DFT results

In experiments on ThRh3 (Pm-3m), the volume is 17.73 Å³/atom (diffraction). Calculations on L12 ThRh3 with LDA yield an average volume per atom of 16.5 A^3/atom.

In experiments on Tl3AsS4 (Pnma), the volume is 27.39 Å³/atom (diffraction). Calculations on Tl3AsS4 (Pnma) with PBEsol yield an average volume per atom of 26.6 A^3/atom.

Experimentally, LiCaAlF6 (P-31c) has a volume of 11.63 Å³/atom (diffraction). With BLYP, we obtain for LiCaAlF6 (P-31c) an average volume per atom of 12.3 A^3/atom.

When Bi4Si3O12 (I-43d) is measured, the volume is 14.28 Å³/atom (diffraction). Calculations on bismuth orthosilicate (I-43d) with r²SCAN yield an average volume per atom of 14.4 A^3/atom.

With PBE0, we obtain for LaFe4Sb12 (Im-3) an average volume per atom of 23.2 A^3/atom.

With r²SCAN, we obtain for B2 IrAl (Pm-3m) an average volume per atom of 13.4 A^3/atom.

As measured, Cs2HgSn3S8 (P212121) has a volume of 30.25 Å³/atom (293 K, diffraction). Calculations on Cs2HgSn3S8 (P2_12_12_1) with HSE06 yield an average volume per atom of 34.2 A^3/atom.

Measurements on ZrFe2 (Fd-3m) find a volume of 14.83 Å³/atom (diffraction). With optB86b-vdW, we obtain for C15 ZrFe2 (Fd-3m) an average volume per atom of 14.1 A^3/atom.

In the lab, InBr (Cmcm) shows a volume of 32.67 Å³/atom (diffraction). With PBE, we obtain for indium(I) bromide (Cmcm) an average volume per atom of 34.1 A^3/atom.

As measured, Bi4O3(BO3)2 (P21/c) has a volume of 13.55 Å³/atom (diffraction). With r2SCAN+D4, we obtain for Bi4O3(BO3)2 (P2_1/c) an average volume per atom of 13.5 A^3/atom.

When MgMoO4 (C2/m) is measured, the volume is 13.23 Å³/atom (293 K, diffraction). With PET-OMATPES (a learned potential that was trained on r2SCAN), at its own relaxed structure and not DFT's, we obtain for beta-MgMoO4 (C2/m) an average volume per atom of 13.3 A^3/atom.

Experiment gives K3Mo10O30 (C2/m) a volume of 14.08 Å³/atom (diffraction). Calculations on K3Mo10O30 (C2/m) with PBE yield an average volume per atom of 15.1 A^3/atom.

Experiment gives Dy (P63/mmc) a volume of 31.53 Å³/atom (49 K, diffraction). With rev-vdW-DF2, we obtain for hcp dysprosium (P6_3/mmc) an average volume per atom of 30.5 A^3/atom.

Experimentally, LiZnP (F-43m) has a volume of 16.08 Å³/atom (diffraction). Calculations on LiZnP (F-43m) with HSE06+D3 yield an average volume per atom of 14.8 A^3/atom.

As measured, NaBr (Fm-3m) has a volume of 26.64 Å³/atom (diffraction). Calculations on B1 sodium bromide with HSE06 yield an average volume per atom of 26.9 A^3/atom.

Measurements on SbSeI (Pnma) find a volume of 31.15 Å³/atom (diffraction). Calculations on SbSeI (Pnma) with LDA yield an average volume per atom of 29.4 A^3/atom.

As measured, Ba2YInTe5 (Cmc21) has a volume of 35.49 Å³/atom (153 K, diffraction). With BLYP, we obtain for Ba2YInTe5 (Cmc2_1) an average volume per atom of 40.5 A^3/atom.

Experiment gives ZnF2 (P42/mnm) a volume of 11.56 Å³/atom (diffraction). With PBEsol, at 300 K with vibrations, on the crystal relaxed again in that, we obtain for rutile zinc fluoride an average volume per atom of 11.7 A^3/atom.

In the lab, Gd(NO3)(OH)2 (P21) shows a volume of 10.11 Å³/atom (296 K, diffraction). Calculations on Gd(NO3)(OH)2 (P2_1) with BEEF-vdW yield an average volume per atom of 11.0 A^3/atom.

When ZrCl4 (P2/c) is measured, the volume is 27.82 Å³/atom (diffraction). Calculations on zirconium tetrachloride (P2/c) with r²SCAN yield an average volume per atom of 29.5 A^3/atom.

When Cs2NaFeCl6 (Fm-3m) is measured, the volume is 27.64 Å³/atom (300 K, diffraction). With r2SCAN+D3, we obtain for double perovskite cesium sodium iron chloride an average volume per atom of 27.2 A^3/atom.

Experiment gives Ba2EuSbO6 (Fm-3m) a volume of 15.29 Å³/atom (diffraction). Calculations on Ba2EuSbO6 (Fm-3m) with HSE06+D3 yield an average volume per atom of 14.9 A^3/atom.

Measurements on NbF5 (C2/m) find a volume of 14.72 Å³/atom (diffraction). Calculations on niobium pentafluoride (C2/m) with PBE+D3 yield an average volume per atom of 15.4 A^3/atom.

Measurements on GdFe3(BO3)4 (R32) find a volume of 9.87 Å³/atom (297 K, diffraction). With LDA, we obtain for gadolinium iron borate (R32) an average volume per atom of 9.6 A^3/atom.